Within optB88-vdW, Sn$_{3}$CdS$_{4}$ [Pm$\bar{3}$m, No. 221] (under biaxial strain of -2.4% in the (001) plane, other dimensions fixed) is found to have a density of states within about 0.2 eV of the Fermi energy of 0.147 states/eV per atom. ZnGa$_{2}$SnN$_{4}$ [Pm, No. 6] was studied in LAK, where its m$_{h}$* (harmonic average over directions) equals 0.421 m0. Cd$_{2}$Be$_{3}$S$_{3}$Se$_{2}$ [Imm2, No. 44] was studied in TASK, where its calculated minimum direct band gap equals 3.177 eV. Within PBEsol, WSn$_{2}$ [Fddd, No. 70] is found to have a bulk modulus B$_{0}$ of 140 GPa. Within MACE-MPA-0 (machine-learned potential), Ba$_{2}$Ag$_{2}$Bi$_{2}$Se$_{3}$S$_{3}$ [Pm, No. 6] is found to have an E$_{f}$ of -0.89 eV atom⁻¹. bismuth thiochloride (BiSCl) [P3m1, No. 156] was studied in r²SCAN+D3(BJ), where its V/N equals 28.0 Å³/atom. Experiment gives BiSCl (Pnma) a volume of 25.33 Å³/atom (diffraction). Within LDA+SOC, UCuAs$_{2}$ [P4/nmm, No. 129] is found to have a density of states within about 0.2 eV of the Fermi energy of 1.624 states/eV per atom, a largest local spin magnetic moment μ$_{spin}$ of 1.383 μ_B and a max. abs. orbital moment on a single atom of 2.116 μ_B. Within GFN1-xTB (tight binding), SiSn [P4122] (+3.6% shear strain between [100] and [001]) is found to have a strain-induced change in total energy of -7.932 meV atom⁻¹ and a shear component of the stress tensor of -0.105 GPa. Within r2SCAN, CaPbSeO$_{6}$ [P312, No. 149] is found to have a Hill-averaged shear modulus G$_{H}$ of 47.73 GPa, a Young's modulus (Voigt–Reuss–Hill average) of 124.0 GPa, a C$_{11}$ of 227.6 GPa, a C$_{12}$ of 122.0 GPa and a C$_{13}$ of 51.54 GPa. Sr$_{3}$WSe$_{6}$ [C2/m, No. 12] was studied in r2SCAN, where its ρ equals 5.209 g/cm3, its avg. NN distance r$_{NN}$ equals 2.687 Å, its lattice parameter a equals 12.43 Å, its unit-cell edge length b equals 7.382 Å, its unit-cell edge length c equals 7.566 Å and its conventional unit cell angle β equals 122.3 °. Within HSE06, HfCuIr2Co2Al2 [P-4m2] is found to have a density of states within about 0.2 eV of the Fermi energy of 0.158 states/eV per atom. Cu4SnPbS4Se2 [Cm] was studied in r2SCAN, where its ⟨d$_{NN}$⟩ (Sn site, 4-fold coordination) equals 2.525 Å. Ga$_{4}$AlAs$_{5}$ [I$\bar{4}$, No. 82] ((001) biaxial strain, ε = +1%) was studied in PBEsol, where its V/N equals 23.2 Å³/atom. Within PET-OMat-S (machine-learned potential), V$_{2}$FeIr$_{3}$ [Cmmm, No. 65] is found to have a Hill-averaged shear modulus G$_{H}$ of 139.7 GPa, a Young's modulus (Voigt–Reuss–Hill average) of 346.9 GPa, a VRH Poisson's ratio of 0.242, a longitudinal sound velocity v$_{l}$ (polycrystalline) of 5.191 km/s, a shear sound speed (polycrystalline) of 3.030 km/s and a Debye temperature (elastic) of 421.7 K. Within PBEsol, HfZr$_{3}$P$_{4}$ [P$\bar{3}$m1, No. 164] is found to have a V/N of 18.0 Å³/atom. Within r2SCAN, RuCu3Al4 [Cmmm] is found to have a lattice parameter a of 5.815 Å, a unit-cell edge length b of 11.83 Å, a unit-cell edge length c of 3.019 Å, a ρ of 6.392 g/cm3 and an avg. NN distance r$_{NN}$ of 2.558 Å. Within PBEsol, MgPbZn$_{2}$Te$_{4}$ [Amm2, No. 38] (remark: doubtful: the gap is so narrow that the bands may be inverted) is found to have a m$_{h}$* (harmonic average over directions) of 0.427 m0. Within vdW-DF-cx, HfAgZn$_{2}$ [Fm$\bar{3}$m, No. 225] is found to have a C$_{44}$ of 66.45 GPa, a VRH Poisson's ratio of 0.345, a longitudinal sound velocity v$_{l}$ (polycrystalline) of 3.898 km/s, a shear sound speed (polycrystalline) of 1.896 km/s and a Debye temperature (elastic) of 251.7 K. HgSbTe2 [Amm2] was studied in mBEEF, where its V/N equals 29.0 Å³/atom. Within PBEsol, AgZn4As3 [R-3m] is found to have a density of states within about 0.2 eV of the Fermi energy of 0.114 states/eV per atom. Cd$_{3}$Mg$_{3}$SSe$_{5}$ [Cm, No. 8] was studied in HSE06, where its V/N equals 27.0 Å³/atom. Within r2SCAN, KInS2 [Pna21] is found to have a median optical transition energy E$_{med}$ of 6.315 eV. Within LAK, Ruddlesden-Popper Sr2SnO4 [I4/mmm] (at 1.5 GPa) is found to have an electron band mass of 0.37 m0. Within r2SCAN, CoAuCu$_{4}$Sn$_{6}$ [P$\bar{3}$m1, No. 164] (under 20 GPa pressure) is found to have a lattice parameter a of 3.919 Å, a unit-cell edge length c of 14.78 Å, a ρ of 10.33 g/cm3, an avg. NN distance r$_{NN}$ of 2.482 Å, a minimum distance from Cu to its nearest neighbors of 2.384 Å and a distance from Cu to its farthest first-shell neighbor of 2.607 Å.